{"formula": "ordered In0.5Al0.5P", "sg": "P-4m2", "case": "external pressure of 0.5 GPa", "xc": "PBEsol", "cell volume per atom [A^3/atom]": 22.6}
{"formula": "YSi", "sg": "P2_1/m", "xc": "r2SCAN", "cell volume per atom [A^3/atom]": 21.7}
{"formula": "AlPdCaSi2", "sg": "I-4m2", "xc": "HSE06", "cell volume per atom [A^3/atom]": 17.6}
{"formula": "Mn2BaSb2", "sg": "I4/mmm", "case": "+3% uniaxial deformation along [100]", "xc": "HSE06", "remark": "not the ground state; doubtful", "cell volume per atom [A^3/atom]": 30.1}
{"formula": "Ag3SO4F", "sg": "P-43m", "case": "external pressure of 8 GPa", "xc": "PBEsol", "cell volume per atom [A^3/atom]": 12.5}
{"formula": "Zn2Al2Se5", "sg": "P-3m1", "xc": "r²SCAN+D3(BJ)", "cell volume per atom [A^3/atom]": 22.1}
{"formula": "V4N3", "sg": "I4/mmm", "xc": "GAM", "cell volume per atom [A^3/atom]": 9.6}
{"formula": "ordered Sn0.25Si0.75", "sg": "Cmcm", "xc": "PBEsol", "cell volume per atom [A^3/atom]": 23.3}
{"formula": "BiCdBaH", "sg": "P3m1", "xc": "HSE06", "cell volume per atom [A^3/atom]": 27.3}
{"formula": "ZrTi2SnS8", "sg": "P2/m", "case": "+1.5% biaxial strain in the (001) plane", "xc": "GFN1-xTB (tight binding)", "remark": "doubtful: it relaxed to a cell whose proportions differ from the given one's by over 8%", "cell volume per atom [A^3/atom]": 18.3}
{"formula": "Mg2AsP7", "sg": "P1", "xc": "LDA", "cell volume per atom [A^3/atom]": 19.5}
{"formula": "AlAgSe2", "sg": "R-3m", "xc": "rMS-RPBEl", "cell volume per atom [A^3/atom]": 20.3, "expt.": "AlAgSe2 (I-42d): volume = 23.83 Å³/atom (diffraction)"}
{"formula": "SrCaGe2", "sg": "Amm2", "xc": "optB88-vdW", "cell volume per atom [A^3/atom]": 27.7}
{"formula": "zinc-blende CdTe", "sg": "F-43m", "case": "ε_biax = -1% in the (111) plane", "xc": "PBEsol", "cell volume per atom [A^3/atom]": 33.8, "expt.": "unstrained CdTe (F-43m): volume = 34.01 Å³/atom (diffraction)"}
{"formula": "ordered Ti0.5Hf0.5S2", "sg": "P-6m2", "xc": "rVV10", "cell volume per atom [A^3/atom]": 21.2}
{"formula": "AlSc2N3", "sg": "I4/mmm", "xc": "SCAN", "cell volume per atom [A^3/atom]": 10.5}
{"formula": "Zn2PtCa", "sg": "P4/mmm", "xc": "BLYP", "cell volume per atom [A^3/atom]": 19.5}
{"formula": "Sn2CN4", "sg": "Aea2", "case": "+2.4% uniaxial deformation along [001]", "xc": "BLYP", "cell volume per atom [A^3/atom]": 20.4}
{"formula": "Ni3Sr2", "sg": "P-3m1", "xc": "HSE06", "cell volume per atom [A^3/atom]": 25.1}
{"formula": "HgTe", "sg": "F-43m", "xc": "r²SCAN+rVV10", "cell volume per atom [A^3/atom]": 34.8, "expt.": "volume = 34.01 Å³/atom (diffraction)"}
{"formula": "ZrHf2S4Te2", "sg": "P3m1", "case": "external pressure of 2 GPa", "xc": "rVV10", "cell volume per atom [A^3/atom]": 24.3}
{"formula": "Pd6Au2CdAg3", "sg": "I4mm", "xc": "SevenNet-0 (machine-learned potential)", "cell volume per atom [A^3/atom]": 16.9}
{"formula": "ordered Pd2Ag2Al0.5Ga0.5", "sg": "Cmmm", "xc": "HSE06", "cell volume per atom [A^3/atom]": 15.7}
{"formula": "ordered Mg0.4Zn0.6S0.4Se0.6", "sg": "R3m", "xc": "r²SCAN+rVV10", "cell volume per atom [A^3/atom]": 22.5}
{"formula": "α-IrV", "sg": "Cmmm", "xc": "PBEsol", "cell volume per atom [A^3/atom]": 13.4, "expt.": "volume = 13.67 Å³/atom (diffraction)"}
{"formula": "PbSrO3", "sg": "R-3", "xc": "LDA", "cell volume per atom [A^3/atom]": 15.6, "expt.": "PbSrO3 (Pnma): volume = 14.54 Å³/atom (diffraction)"}
{"formula": "MgZnS2", "sg": "I-42d", "xc": "HSE06", "cell volume per atom [A^3/atom]": 21.3}
{"formula": "CoFe2", "sg": "I4/mmm", "case": "external pressure of 16 GPa", "xc": "AM05", "cell volume per atom [A^3/atom]": 10.3}
{"formula": "L12 Ni3Mn", "case": "+2% uniaxial deformation along [110]", "xc": "optB88-vdW", "cell volume per atom [A^3/atom]": 11.3, "expt.": "unstrained Ni3Mn (Pm-3m): volume = 11.60 Å³/atom (diffraction)"}
{"formula": "SnHf2Se6", "sg": "P-3m1", "case": "ε_biax = +1% in the (0001) plane", "xc": "r²SCAN+D3(BJ)", "cell volume per atom [A^3/atom]": 26.0}
{"formula": "AlZnCuPd", "sg": "P4mm", "xc": "PBEsol", "cell volume per atom [A^3/atom]": 13.3}
{"formula": "ZrCaN2", "sg": "R-3m", "case": "ε_biax = -0.5% in the (0001) plane", "xc": "PBEsol", "cell volume per atom [A^3/atom]": 12.9}